| formula | symmetry | method | volume [Å³ per atom] | measured |
|---|---|---|---|---|
| LuCuCoAs2 | No. 22 | DFT (r2SCAN) | 15.8 | - |
| CrP2 | No. 12 | DFT (r2SCAN) | 12.5 | - |
| SiSbS3 | No. 148 | SevenNet-l3i5+D3(BJ) (machine-learned potential) | 22.1 | - |
| Ba3La3As2PSe3 | No. 8 | DFT-PBEsol | 31.4 | - |
| Ca2MgMoO6 | No. 225 | DFT-PBEsol | 11.7 | - |
| ordered PbS0.25Se0.75 | No. 12 | DFT-PBEsol | 27.7 | - |
| ZrO2 | No. 12 | DFT (r2SCAN) | 14.9 | ZrO2 (P21/c): volume = 11.74 Å³/atom (diffraction) |
| Sr2Au2Bi | Cmmm | DFT (r2SCAN) | 28.4 | - |